First-principles data

At the MS0 level, K2CdBr2Cl2 in C2/m (-1.5% biaxial strain in the (001) plane) shows a volume per atom of 31 Å³ per atom.
According to PBEsol, Ba2LaNbO6 in C2/m (+2% uniaxial strain along [010]) has a volume per atom of 16 Å³ per atom. In experiments on unstrained Ba2LaNbO6 (C2/m), the volume is 15.61 Å³/atom (300 K, diffraction).
According to PBEsol, AsIn4P2Sb in No. 156 (at 4 GPa) (remark: without LO-TO splitting) has a highest Γ-point phonon frequency of 335 1/cm.
According to LDA, Ba2BiNbO6 in C2/m (remark: doubtful) has a hole conductivity effective mass (directional harmonic mean) of 0.405 m_0.
At the r2SCAN level, Al4PSb3 in P-4m2 (on the lattice of Ga4PSb3) shows an avg. NN distance r_NN of 2.562 angstrom and an average of the 4 shortest interatomic distances from the Al site of 2.585 angstrom.
At the HSEsol level, Pd9AlIn2 in Immm (+2.4% biaxial strain in the (001) plane, other dimensions held) shows a density of electronic states g(E) within roughly 0.4 eV on either side of the Fermi level of 0.291 states/eV per atom, an energy relative to the unstrained structure of 19.31 meV per atom and an average in-plane stress (tensile positive) of 7.920 GPa.
According to MACE-MPA-0 (machine-learned potential), IrNi in No. 166 has a volume per atom of 13 Å³ per atom.
According to BEEF-vdW, LaNaOS in No. 129 has a VRH shear modulus G of 27.10 GPa, an E_Hill of 70.34 GPa, an elastic constant C11 of 122.9 GPa, an elastic constant C12 of 28.13 GPa and an elastic constant C13 of 33.22 GPa.
According to r2SCAN+D3(BJ), ScSeF in C2/m (remark: doubtful) has an electron band mass of 1.00 m_0.
At the WC level, vacancy-ordered double perovskite rubidium hexabromopalladate shows a theoretical band gap E_g of 0.4 eV.
According to PBEsol, KMg4Sb3 in P4/mmm has an electron band mass of 0.39 m_0.
At the r2SCAN level, wurtzite-derived Mg2N3P (+1% uniaxial strain along [001], other dimensions held) shows an avg. NN distance r_NN of 1.783 angstrom, a smallest first-neighbour distance of phosphorus of 1.619 angstrom and a largest P–ligand distance in the first coordination shell of 1.702 angstrom.